| crystal | space group | case | functional | remark | result | experiment |
|---|---|---|---|---|---|---|
| CrIn2SbO8 | Cmmm, #65 | - | M06-SX | - | largest spin moment on one atom 1.483 μB | - |
| MgCdZn2S4 | P-42m | on the lattice of MgCdZn2Se4 | HISS | - | calculated smallest direct gap 3.076 eV | - |
| Ga2AlNSb2 | Imm2 | - | TASK | - | density of states within about 0.2 eV of the Fermi level 0.074 states/eV per atom | - |
| LaNi3Cu2 | P6/mmm, #191 | - | hybrid DFT (HSE06) | - | volume 15 Å³/atom | - |
| quaternary Heusler CrFeCoGa | F-43m | - | DFT-PBEsol | - | lowest optical phonon at the zone centre (negative if imaginary) 222.9 cm⁻¹ | - |
| Pb2HgZnTe4 | Pmm2, #25 | - | DFT (LDA) | doubtful: it relaxed to a cell whose proportions differ from the given one's by over 8% | energy of formation -0.1 eV/atom | - |
| ordered Ga0.25Al0.75N | Cm, #8 | - | DFT (r2SCAN) | - | shortest distance from Ga to its first shell of neighbours 1.934 Å; longest distance from Ga to its first shell of neighbours 1.955 Å | - |
| Ru2PtAl3 | Cmmm, #65 | - | rSCAN | - | density of states within about 0.2 eV of the Fermi level 0.219 states/eV per atom | - |
| InTe | C2/m, #12 | - | r2SCAN+D3(BJ) | - | volume 36 Å³/atom | InTe (Fm-3m): volume = 29.22 Å³/atom (diffraction) |
| ZnMoO4 | P2/c, #13 | - | hybrid DFT (HSE06) | - | calculated band gap 3.7 eV | optical gap = 3.17 eV (at an unstated temperature, by optical absorption, on a powder of microcrystals) |
| BaZnCO3F2 | P63/m, #176 | - | r2SCAN+D4 | - | lowest optical phonon at the zone centre (negative if imaginary) 71.19 cm⁻¹; mean electronic relative permittivity 2.798; long-wavelength refractive index (mean over directions) 1.673; birefringence (extraordinary less ordinary index) -0.105 | - |
| Zr2AuZn | Pmmm | - | DFT-PBEsol | without LO-TO splitting | top optical phonon 209 cm-1 | - |